Simulation summary

## H1 In1 S1 in No. 6, +2% uniaxial strain along [001], other dimensions held
TPSSh results
calculated minimum direct band gap: 2.317 eV

## Be2 Cd3 S1 Se4 in No. 119, on the lattice of Be2Zn3SSe4
GW (G₀W₀@r²SCAN) results
calculated bandgap energy: 2.50 eV

## Ti2 W5 in No. 69, -1.5% biaxial strain in the (001) plane
PET-OMat-S (machine-learned potential) results
E<sub>strain</sub>: 8.442 meV/atom
mean in-plane stress σ<sub>∥</sub> (positive = tensile): -5.778 GPa

## C8H6N2O2S4 in P-1, at 1.5 GPa
r²SCAN+rVV10 results
hole conductivity effective mass (directional harmonic mean): 0.674 m₀

## Ge5 Nb1 Si1 Ti2 in No. 5
r²SCAN+rVV10 results
electronic density of states near the Fermi level (within about 0.2 eV): 0.311 states/eV per atom

## Ge2 Mn2 Yb1 in No. 139, +0.8% biaxial strain in the (001) plane
LDA+SOC results
remark: not the ground state; 4f moments left out
electronic density of states near the Fermi level (within about 0.2 eV): 0.766 states/eV per atom
maximum local spin moment: 2.359 μ_B
magnitude of the largest atomic orbital magnetic moment: 0.023 μ_B
observed: Ge2 Mn2 Yb1 (I4/mmm): ordered moment = 3.03 μB (for Mn, at 10 K, by neutron diffraction, on a powder)

## Ni4 Ru1 Si5 in No. 65
PET-OMat-S (machine-learned potential) results
min. optical phonon freq. at Γ (imag. as negative): -69.47 cm⁻¹

## Ba1 La1 Ni1 O6 Sb1 in No. 8, at 4 GPa
HSE06 results
cell volume per atom: 12.7 Å³/atom

## Cr3 V2 in No. 139
LAK results
remark: doubtful: it includes the strain energy of another functional's geometry
ΔH<sub>f</sub>: 0.28 eV per atom

## Sb2 Sn1 Te4 in No. 166, -0.75% uniaxial strain along [1-100]
GW (G₀W₀@r²SCAN) results
calculated bandgap energy: 0.44 eV

## Ir4Zn3Sn in I4/mmm
SevenNet-0 (machine-learned potential) results
elastic stiffness coefficient c<sub>44</sub>: 46.62 GPa
isotropic Poisson ratio (VRH): 0.433
polycrystalline longitudinal sound velocity: 4.061 km/s
transverse elastic wave velocity in the polycrystal: 1.393 km/s
Debye temperature (elastic): 192.1 K

## Ag1 Lu1 Mo2 O8 in No. 164
PET-OMat-S (machine-learned potential) results
cell volume per atom: 17.0 Å³/atom

## Co1 Fe3 Ni1 Pd1 in No. 99
PET-OMat-S (machine-learned potential) results
min. optical phonon freq. at Γ (imag. as negative): 113.6 cm⁻¹

## Al1 Sb1 Si1 in No. 156
MACE-MPA-0 (machine-learned potential) results
cell volume per atom: 26.6 Å³/atom

## Au1 I6 Na1 in No. 2
B1WC results
calculated minimum direct band gap: 1.715 eV

## Ga1 O5 Sr1 Ta1 in No. 15
PBEsol results
ΔH<sub>f</sub>: -2.78 eV per atom

## Cr1 Hf1 Na1 Te4 in No. 8, spins ferromagnetic
r2SCAN results
magnetization M: 0.43 μB per atom

## Cu7 Pt2 in No. 71
HSEsol results
cell volume per atom: 12.4 Å³/atom

## MgZn2InGaO6 in Pm
r2SCAN results
lattice parameter along the a axis: 5.739 Å
lattice parameter b: 3.306 Å
c lattice constant: 13.91 Å
D<sub>calc</sub>: 5.531 g/cc
average nearest-neighbor distance: 1.966 Å
conventional unit-cell parameter β: 97.66 deg

## Mg2 Pb1 Te4 Zn1 in No. 6
GLLB-SC results
calculated minimum direct band gap: 2.094 eV

## O10 Sn3 Sr4 in No. 139, +2.4% biaxial strain in the (100) plane
HSE06 results
calculated bandgap energy: 3.15 eV

## Bi1 Nd1 O1 S2 in No. 129
HSE06+D3(BJ) results
maximum local spin moment: 2.831 μ_B

## V7Mn in I4/mmm
PBEsol results
cell volume per atom: 12.5 Å³/atom

## Ti3ZrO in Pm-3m
PBEsol results
ΔH<sub>f</sub>: -1.14 eV per atom

## Br1 I3 La2 O4 Sb2 in No. 107
r²SCAN+D3(BJ) results
cell volume per atom: 23.9 Å³/atom

## Ti2Pd3Au4 in C2/m
r²SCAN+SOC results
remark: doubtful: it includes the strain energy of another functional's geometry
ΔH<sub>f</sub>: -0.50 eV per atom

## Fe1 Li1 O6 Pb2 in No. 87
r2SCAN results
D<sub>calc</sub>: 8.637 g/cc
average nearest-neighbor distance: 1.956 Å
lattice parameter along the a axis: 5.373 Å
c lattice constant: 7.633 Å
Fe-site bond length averaged over the 6 nearest neighbours: 1.837 Å

## RuSi in P63/mmc
r2SCAN results
ΔH<sub>f</sub>: -0.40 eV per atom
observed: RuSi (phase not stated): formation enthalpy = -67 kJ/mol (298 K)

## Ag2 Bi1 In5 Ni2 in No. 156
PBEsol+DMFT results
calculated bandgap energy: 0.00 eV

## Ca2I3Br in P-3m1
r2SCAN results
remark: doubtful: two programs disagree under PBEsol
electron band mass: 0.41 m₀

## wurtzite CdTe, +1.5% shear strain between [0001] and [11-20]
SCAN+rVV10 results
electron band mass: 0.08 m₀
observed: unstrained CdTe (phase not stated): electron mass = 0.096 m_e (zone-centre band edge, estimated for 0 K)

## Cu1 F6 Ge1 in No. 148
r2SCAN results
lattice parameter along the a axis: 4.922 Å
c lattice constant: 13.29 Å
D<sub>calc</sub>: 4.471 g/cc
average nearest-neighbor distance: 1.834 Å